With r²SCAN, we obtain for Ca2ScRuO6 (P1) a D_calc of 4.49 g/cc, an energy relative to competing phases of 73 meV atom⁻¹ and an E_coh of 5.85 eV per atom. With r²SCAN, we obtain for Th2RhAgPb2 (P6_3mc, hexagonal) a D_calc of 11.32 g/cc, an energy relative to competing phases of -13 meV atom⁻¹ and an E_coh of 4.87 eV per atom. Calculations on tricalcium tungstate (R3, rhombohedral) with r²SCAN+U yield a magnetization M of 0.0 Bohr magnetons per atom. Calculations on ThIr2Be2 (I4/mmm, tetragonal) (spin-restricted) with r²SCAN yield a D_calc of 13.53 g/cc, an E_coh of 6.33 eV per atom and a DOS(E_F) of 0.337 per eV per atom. With r²SCAN, we obtain for V2Be3As (P6_3/mmc, hexagonal) a magnetization M of 0.0 Bohr magnetons per atom. Calculations on strontium hexafluorosilicate (I4/m, tetragonal) with GGA-PBE yield a magnetization M of 0.0 Bohr magnetons per atom. Calculations on beryllium carbonate (Ama2, orthorhombic) with HSE yield a ΔE_f of -2.0 eV per atom. When BeCO3 (phase not stated) is measured, the formation enthalpy is -1025.1 kJ/mol (298.15 K). Calculations on Rb2NaMnCl6 (I4/m) with r²SCAN+U yield a D_calc of 2.88 g/cc and an energy relative to competing phases of 12 meV atom⁻¹. Calculations on Li7Si2B (R-3m) with GGA-PBE yield a magnetization M of 0.0 Bohr magnetons per atom. With HSE, we obtain for La3SbSe6 (Pm, monoclinic) a calculated direct band gap of 1.86 eV. Calculations on Ba3Ta6Si4O26 (P-62m) with r²SCAN yield a V/N of 14 Å³/atom. Experimentally, it has a volume of 13.91 Å³/atom (diffraction). Calculations on YCuMgS3 (Cmcm, orthorhombic) with HSE yield a ΔE_f of -1.5 eV per atom.